First-principles data

crystal, space group, method, isotropic shear modulus [GPa], isotropic Young's modulus [GPa], isotropic Poisson's ratio, elastic constant C11 [GPa], elastic constant C12 [GPa], elastic constant C13 [GPa], experimental value
SmAlO3 perovskite, -, BLYP, 104, 259, 0.247, 252, 109, 95.5, "shear modulus 123 GPa (perovskite, isotropic aggregate)"
EuPO4, P21/c, PBE+D3, 52.8, 135, 0.281, 218, 55.4, 63.2, "shear modulus 62 GPa (polycrystal), Young's modulus 158 GPa (monazite)"
Nb2CAs MAX phase, P63/mmc, BLYP, 108, 270, 0.252, 296, 103, 131, -
AlTi4N3, P63/mmc, optB86b-vdW, 156, 374, 0.197, 419, 106, 108, "shear modulus 127 GPa, Young's modulus 310 GPa (polycrystal, less than 1 vol% TiN), Poisson's ratio 0.22"
chalcopyrite AgGaS2, #122, MS2, 17.2, 47.5, 0.382, 87.8, 60.2, 58.4, "shear modulus 19 GPa, Young's modulus 52 GPa, Poisson's ratio 0.37, C11 87.9 GPa (tetragonal, single crystal, 298 K), C12 58.4 GPa (chalcopyrite, Brillouin scattering), C13 59.6 GPa (average of published measurements)"
diaspore (AlO(OH)), Pnma, BLYP, 103, 244, 0.188, 271, 90.2, 52.8, "shear modulus 117.2 GPa (by Brillouin spectroscopy, on a single crystal)"
zinc-blende CdSe, F-43m, vdW-DF-cx, 13.7, 37.7, 0.376, 60.8, 45.6, 45.6, "CdSe (F-43m): Young's modulus 53 GPa (film, on GaSb (211)B substrate, nanoindentation); CdSe (P63mc): shear modulus 15 GPa (polycrystal, 298 K), Poisson's ratio 0.38 (polycrystal, 295 K, from pulse-echo speeds of sound)"
MgCr2O4, Cmcm, optB88-vdW, 98.4, 252, 0.281, 349, 114, 72.6, -
post-perovskite CaIrO3, -, DFT (LDA), 76.8, 203, 0.324, 412, 114, 91.7, -
scheelite-type HfGeO4, -, LAK, 103, 269, 0.309, 450, 179, 142, -
hexagonal CrH, -, HSE06+D3, 84.5, 193, 0.145, 213, 29.2, 37.9, -
spinel FeV2O4, -, vdW-DF-cx, 42.3, 118, 0.398, 236, 171, 171, -
YbAgGe, #189, optB86b-vdW, 34.6, 89.9, 0.301, 112, 49.1, 63.2, "C11 61.8 GPa (hexagonal, single crystal, 4.2 K, zero field, ultrasonic phase comparison)"
kagome-staircase Ni3V2O8, -, MS2, 68.5, 177, 0.295, 228, 99.6, 95.4, -
chalcopyrite CuGaSe2, I-42d, PBE+D3, 29.3, 77.0, 0.312, 92.4, 56.4, 56.4, -
α-Mn2SiO4, -, r²SCAN+U, 53.0, 140, 0.319, 164, 92.4, 86.6, "shear modulus 54.6 GPa (olivine, single crystal, 298 K, Hill average of single-crystal constants, resonance), Poisson's ratio 0.314 (olivine, single crystal, 298 K, Hill average of single-crystal constants, resonance)"